hexagonal AlTi₃C₂ (P6₃/mmc, hexagonal)
functional: PBE+D3
cell length a: 3.045 angstrom
unit-cell edge length c: 18.423 angstrom
experimental value: a = 3.079, c = 18.589 Å (polycrystal, Rietveld refinement)

B19 PdTi (Pmma, orthorhombic)
functional: revPBE
spin contribution to the Ti magnetic moment: 0.00 μB

pyrochlore-type Zr₂La₂O₇
functional: rVV10
elastic stiffness c33: 263 GPa
elastic stiffness c44: 86.4 GPa
elastic stiffness c66: 86.4 GPa

orthorhombic ScSI (Pmmn, orthorhombic), structure from r2SCAN with the rVV10 vdW correction
functional: LC-ωPBE
computed minimum direct band gap: 7.45 eV

Ag4V2O7 (Pbca), on the r2SCAN structure
functional: HSE06
computed energy band gap: 2.74 eV

hexagonal Fe₂P
functional: vdW-DF2
orientation-averaged shear modulus G: 72.4 GPa
E_iso: 190 GPa
ν (polycrystalline): 0.313
elastic stiffness c11: 272 GPa
elastic stiffness c12: 125 GPa
elastic stiffness c13: 121 GPa

NaCl-type BaO
functional: revPBE
cell length a: 5.623 angstrom
experimental value: a = 5.539 Å (298 K, stoichiometric, second camera, X-ray diffraction)

cubic K₂S (Fm3̄m, cubic)
functional: PBE
heat of formation: -1.08 eV atom⁻¹
experimental value: formation enthalpy -380.6 kJ/mol (powder, 298.15 K, National Bureau of Standards selected value from evaluated thermochemical measurements)

B2 IrSc
functional: revTPSS
cell length a: 3.196 angstrom
experimental value: a = 3.205 Å (CsCl type)

(NH4)6Sb4(SO4)3F12 (P3)
functional: r²SCAN
computed minimum direct band gap: 4.57 eV

1T-PtS₂ (P3̄m1, trigonal)
functional: r2SCAN0
remark: without LO-TO splitting
highest Γ-point phonon frequency: 358 cm-1
experimental value: PtS2 (P-3m1): highest zone-centre phonon 343 cm⁻¹ (film, Raman)

sylvanite AuAgTe₄
functional: r2SCAN+D3
average volume per atom: 28.4 A^3/atom
experimental value: volume 27.76 Å³/atom (diffraction)